Cs1 K1 S2 (#44) / DFT-LDA / lowest optical phonon at the zone centre (negative if imaginary): 72.10 cm⁻¹
C1 Ge3 Pb4 (#115), -1.5% isotropic strain within the (001) plane / r2SCAN meta-GGA / lowest optical phonon at the zone centre (negative if imaginary): 26.62 cm⁻¹
Ag5 Cu3 (#123), uniaxially strained by +0.75% along [110] / r2SCAN meta-GGA / density of states within about 0.2 eV of the Fermi level: 0.267 states/eV per atom
Au1 Li1 (#129), (4+4) SL / SCAN / volume: 18 Å³ per atom
Ag1 Ga2 Pt2 (#164) / r²SCAN-L / energy of formation: -0.4 eV per atom
Ga1 Mg1 Pd1 Pt1 (#47) / HSE06 hybrid DFT / calculated band gap: 0.0 eV
Cu5 La1 (#216) / optB86b-vdW / density of states within about 0.2 eV of the Fermi level: 0.508 states/eV per atom
Cu4AlGaS6 (Cm), +1.2% biaxial strain in the (001) plane / r2SCAN meta-GGA (remark: without LO-TO splitting) / top optical phonon: 433 cm⁻¹
rhombohedral KNbO3 (R3m), +2% biaxial strain in the (11-20) plane / r2SCAN meta-GGA (remark: without LO-TO splitting) / top optical phonon: 615 cm⁻¹ [experiment: unstrained KNbO3 (R3m): highest zone-centre phonon 600 cm⁻¹ (A1(TO) frequency)]
Cu2 Sn1 Te3 (#44), -0.8% isotropic strain within the (001) plane / PET-MAD-S 1.6 (machine-learned potential) / volume: 29 Å³ per atom
Sc3In3Ga2N8 (P2/m), +2.4% biaxial strain in the (010) plane, other dimensions held / r2SCAN meta-GGA / mean distance to the nearest neighbour: 2.233 Å / shortest distance from Sc to its first shell of neighbours: 2.230 Å / longest distance from Sc to its first shell of neighbours: 2.341 Å
Rh3 Sb1 Zn2 (#164) / DFT (PBEsol) / elastic constant C33: 306.4 GPa / elastic constant C44: 38.74 GPa / Drude plasma energy (mean over directions): 4.484 eV / Drude plasma energy (in the basal plane): 4.379 eV / Drude plasma energy (along c): 4.687 eV / resistivity times mean free path, ρλ (mean over directions): 14.32 10⁻¹⁶ Ω m²